Simulation summary

cubic Pd$_7$Sb (Fm$\bar{3}$m) by r2SCAN+SOC => mean atomic volume 16 Å^3/atom
rhombohedral CrTiCN (R3m), at 7.5 GPa by DFT-PBEsol => mean atomic volume 9 Å^3/atom
AgCd2AlTe4 (I-42m), -1.5% biaxial strain in the (001) plane by PET-OMAD-S (machine-learned potential) => mean atomic volume 32 Å^3/atom
tetragonal Fr$_2$NbSeI$_4$Cl (I4mm) by DFT-PBEsol => mean atomic volume 39 Å^3/atom
tetragonal Ir$_2$CoNiGe$_8$ (I4/mmm) by PET-OMat-S (machine-learned potential) => mean atomic volume 17 Å^3/atom
monoclinic Bi$_2$Se$_2$IBr (Pm) by r2SCAN+D4 => mean atomic volume 34 Å^3/atom
SSeTe2Zr2 (P3m1), (0001) in-plane biaxial strain of -3% by r2SCAN+rVV10 => mean atomic volume 27 Å^3/atom
tetragonal Ta$_2$Ni$_4$Al$_3$Ga$_3$ (I4/mmm) by DFT-PBEsol => mean atomic volume 13 Å^3/atom
trigonal MgZn$_2$S$_3$ (P3m1), at 0.5 GPa by PBEsol+D3 => mean atomic volume 20 Å^3/atom
monoclinic Al$_2$S$_3$ (aluminum sulfide) (Cc) by PET-OMat-S+D3(BJ) (machine-learned potential) => mean atomic volume 21 Å^3/atom
delafossite AgInO2 (R-3m) by optB86b-vdW => mean atomic volume 15 Å^3/atom [experimental value: volume 14.63 Å³/atom (diffraction)]
tetragonal Hf$_4$CoAl (I422) by PET-OMat-S (machine-learned potential) => mean atomic volume 19 Å^3/atom
tetragonal PdPtNi$_2$GeSi (P4mm), -2.4% uniaxial deformation along [110] by DFT-r2SCAN => mean atomic volume 13 Å^3/atom
cubic RbPN$_2$ (Fd$\bar{3}$m) by DFT (LDA) => mean atomic volume 13 Å^3/atom
monoclinic Ba$_3$Pd$_3$Zn$_3$AlSi$_2$ (Cm) by MACE-MPA-0 (machine-learned potential) => mean atomic volume 24 Å^3/atom
rhombohedral Ta$_2$W$_5$ (R$\bar{3}$m) by PET-MAD-S 1.6 (machine-learned potential) => mean atomic volume 16 Å^3/atom
GaBr2I (C2/m), at 4 GPa by DFT (LDA) => mean atomic volume 28 Å^3/atom
ScAu2Zn (P4/mmm) by MACE-MPA-0 (machine-learned potential) => mean atomic volume 18 Å^3/atom
tetragonal IrNiIn$_4$ (P4/mmm) by OFR2 => mean atomic volume 20 Å^3/atom
monoclinic MgHg$_3$S$_2$Te$_2$ (Pm) by PET-OMAD-S (machine-learned potential) => mean atomic volume 29 Å^3/atom
rhombohedral Al$_2$NP (R3m), -3.6% (0001) biaxial strain by r2SCAN+rVV10 => mean atomic volume 14 Å^3/atom
trigonal HfTiSnO$_6$ (P312) by AM05 => mean atomic volume 11 Å^3/atom
monoclinic Sn$_2$Si$_3$Ge$_3$ (Pm) by vdW-DF3-opt2 => mean atomic volume 25 Å^3/atom
ScAl2CNO (R-3m), +3% uniaxial strain along [11-20] by DFT-PBEsol => mean atomic volume 11 Å^3/atom